| Formula | Space group | Case | observed | Theory | Remark | Ionization potential [eV] |
|---|---|---|---|---|---|---|
| In<sub>2</sub>GaSe<sub>2</sub>S | Cm | isolated sheet, 2L | - | PBE+D3(BJ) | - | 5.74 |
| orthorhombic Sr<sub>2</sub>Si(010) | Pnma | film thickness 10.3 Å | - | DFT-PBEsol | - | 2.62 |
| BAs | P6<sub>3</sub>/mmc | isolated sheet, 2L | - | rev-vdW-DF2 | - | 5.14 |
| TlGaSSe | - | neutral S-on-Se antisite in a sheet, 36-atom cell | - | HSE06@PBE | doubtful | 5.92 |
| ordered In<sub>0.5</sub>Ga<sub>0.5</sub>P(11-20) | P3m1 | film thickness 4.0 Å | - | DFT-PBEsol | - | 5.69 |
| AlBr<sub>3</sub> | C2/m | isolated sheet, 1-layer | - | PBE+D3(BJ) | - | 7.01 |
| ordered In<sub>0.5</sub>Ga<sub>0.5</sub>S | P6<sub>3</sub>mc | isolated sheet, 1-layer | - | DFT (LDA) | doubtful | 6.25 |
| Al2PAs | P3m1 | (11-20) surface, 11.8 Å film | - | DFT-HSE06 | - | 5.96 |
| HPbOCl | C2/m | sheet, 2 layers | - | rev-vdW-DF2 | - | 6.10 |
| LiCuS(101) | P4<sub>2</sub>/mmc | film thickness 12.7 Å | - | DFT-PBEsol | - | 3.56 |
| TiSiC<sub>2</sub>(11-20) | P6<sub>3</sub>mc | film thickness 6.3 Å | - | DFT-PBEsol | - | 4.23 |
| rutile GeO2 | P42/mnm | (100) surface, 11.1 Å film | - | HSE06@PBE | - | 9.78 |
| AgCuS | Cmcm | (010) surface, 10.1 Å film | - | vdW-DF-cx | - | 5.05 |
| In2Ga3As4Sb | Cm | (010) surface, 6.3 Å film | - | DFT-PBEsol | - | 4.94 |
| ZnSiN<sub>2</sub>(11-20) | R3m | film thickness 4.6 Å | - | DFT-PBE | - | 5.54 |
| ScBSe3 | I-4m2 | (100) surface, 3.6 Å film | - | DFT (LDA) | - | 5.30 |
| orthorhombic tridymite (SiO<sub>2</sub>) | C222<sub>1</sub> | (110) surface, film thickness 4.4 Å | SiO2 (amorphous): ionisation energy 9.4 eV | DFT-PBE | - | 8.34 |
| In<sub>2</sub>GaSe<sub>3</sub> | Cm | isolated sheet, 2L | - | PBE+D3(BJ) | doubtful | 5.46 |
| 3R-MoS<sub>2</sub> | - | isolated sheet, 3L | MoS2 (2H monolayer, P63/mmc): ionisation energy 6.02 eV (monolayer, UPS) | DFT (LDA) | doubtful | 5.41 |
| ordered AlP<sub>0.75</sub>Sb<sub>0.25</sub>(11-20) | R3m | film thickness 8.0 Å | - | DFT-PBEsol | - | 5.21 |
| RbTiPBr<sub>2</sub>(11-20) | P-6m2 | film thickness 6.3 Å | - | DFT-PBEsol | - | 4.62 |
| Sn<sub>2</sub>PtSSe<sub>5</sub> | Cm | isolated sheet, 2L | - | PBE+D3(BJ) | doubtful | 5.73 |
| NaOH | - | isolated sheet | - | DFT-PBEsol | - | 5.01 |
| Ga<sub>3</sub>AlIn<sub>2</sub>N<sub>6</sub>(10-10) | P31m | film thickness 14.8 Å | - | HSE06@PBE | - | 6.27 |
| TiO<sub>2</sub> | - | (110)-oriented film, roughly 12 angstroms thick | - | HSEsol | - | 7.84 |
| InAlAsSb(11-20) | P3m1 | film thickness 10.8 Å | - | DFT-PBEsol | - | 4.99 |
| WMoSe4 | C2/m | sheet, 1 layer | - | r2SCAN+D3(BJ) | - | 5.38 |
| wurtzite AlAs | P63mc | (10-10) surface, 10.4 Å film | AlAs (F-43m): ionisation energy 6 eV | DFT-PBEsol | - | 5.38 |
| ordered Ge<sub>0.25</sub>Si<sub>0.75</sub>(001) | P2/m | H-terminated 6.7 Å slab | - | DFT-PBE | - | 4.52 |
| C(111) | Fd-3m | H-terminated 6.2 Å slab | - | HSE03 | - | 4.26 |
| rock-salt MgSe | Fm-3m | (110) surface, 5.8 Å film | - | PBEsol+D3 | - | 4.50 |
| ordered Mg<sub>0.5</sub>Zn<sub>0.5</sub>Te(11-20) | R3m | film thickness 6.6 Å | - | DFT (LDA) | - | 5.65 |